DFT results

## BaCa4Sb4 [Cmce]
HSE results
theoretical E_g^dir: 0.93 eV

## Cs2VO2(AsO4) [P21/m, #11]
r²SCAN results
modulus of rigidity (G): 11.2 GPa
Young's modulus (Y): 29 GPa

## Ra2FeO4 [I4/mmm, #139]
r²SCAN results
average volume per atom: 16.0 Å³ per atom

## LiSi2N3 [Cmc21, #36]
r²SCAN results
total magnetic moment per atom: 0.00 μB/atom

## ZnSnN2 [Pmc21, #26]
r²SCAN results
density ρ: 6.55 g/cm^3
energy above the convex hull of competing phases: -70 meV per atom
cohesive energy: 3.67 eV atom⁻¹

## MgMn4Ni4Pt [R-3m, #166]
r²SCAN results
largest site-resolved magnetic moment: 3.81 μ_B
J_s: 1.71 T
magnitude of the spin polarization at the Fermi level: 21 %
ferromagnetic stabilization energy relative to the lowest competing magnetic order: 42 meV per magnetic atom

## Fr2AgTaS4 [C2, #5]
HSE results
theoretical E_g^dir: 3.53 eV

## RbScInSe3 [C2/m, #12]
r²SCAN results
formation energy per atom: -1.46 eV atom⁻¹

## TlCdZrF7 [Cmcm, #63]
r2SCAN0 results
average volume per atom: 15.9 Å³ per atom

## SnNb5Se8 [C2/m, #12]
r²SCAN results
average volume per atom: 21.0 Å³ per atom

## YCmH3 [Fd-3m, #227]
r²SCAN results
largest site-resolved magnetic moment: 6.39 μ_B
J_s: 0.00 T
magnitude of the spin polarization at the Fermi level: 0.0 %
ferromagnetic stabilization energy relative to the lowest competing magnetic order: -23.4 meV per magnetic atom

## Tl2HgO2 [C2/m, #12]
HSE results
theoretical energy band gap: 2.01 eV

## Sc2Fe [P-1, #2]
r²SCAN results
average volume per atom: 19.8 Å³ per atom

## ScGaF6 [R-3, #148], ISPIN = 1
r²SCAN results
average volume per atom: 13.3 Å³ per atom

## CaI2 [Pnnm]
HSE results
theoretical energy band gap: 4.54 eV
measured: CaI2 (P-3m1): band gap 6.0 eV

## CoNi3B2 [Fmm2, #42]
r²SCAN results
bulk modulus B_0: 272 GPa

## Ti3IrH3 [Pm-3n]
r²SCAN results
total magnetic moment per atom: 0.00 μB/atom

## BaNi(CO3)2 [P-31c, #163]
r²SCAN results
theoretical energy band gap: 2.91 eV

## SrCaNCl [R-3m]
r2SCAN, on the structure from r2SCAN+rVV10 results
electronic contribution to the dielectric constant (r2SCAN): 4.34

## Ba2HgWO6 [R-3, #148]
the Bethe-Salpeter equation (on r2SCAN's bands) results
Bethe-Salpeter binding energy E_b of the first singlet exciton: 0.499 eV
energy offset ΔE of the lowest optically bright exciton from the lowest singlet state: 76 meV
total oscillator strength f_tot of the first bright exciton: 0.41 per nm³
first bright exciton's oscillator strength in its most strongly absorbed polarisation: 0.6 per nm³
exciton singlet–triplet splitting: 204.8 meV

## lithiated spinel LiTiO2
r²SCAN results
density ρ: 4.00 g/cm^3
energy above the convex hull of competing phases: 38 meV per atom
cohesive energy: 5.82 eV atom⁻¹
density of states at the Fermi level: 0.34 per eV per atom
measured: LiTiO2 (Fm-3m): density 3.8 g/cm³ (powder, cubic, disordered Li and Ti)

## KRh2Sb2 [I4/mmm, #139]
r²SCAN results
modulus of rigidity (G): 23 GPa
Young's modulus (Y): 59 GPa

## Bi2CuO4 [C2/c, #15]
r²SCAN results
total magnetic moment per atom: 0.00 μB/atom

## NaNbO3 [Pm-3m, #221], compare: structure
GGA-PBEsol results
GGA-PBEsol atomic volume: 12.27 Å³ per atom
E_form at the PBEsol level: -2.533 eV atom⁻¹
measured: volume 12.24 Å³/atom (diffraction); NaNbO3 (Pbcm): formation enthalpy -1315.9 kJ/mol (298 K)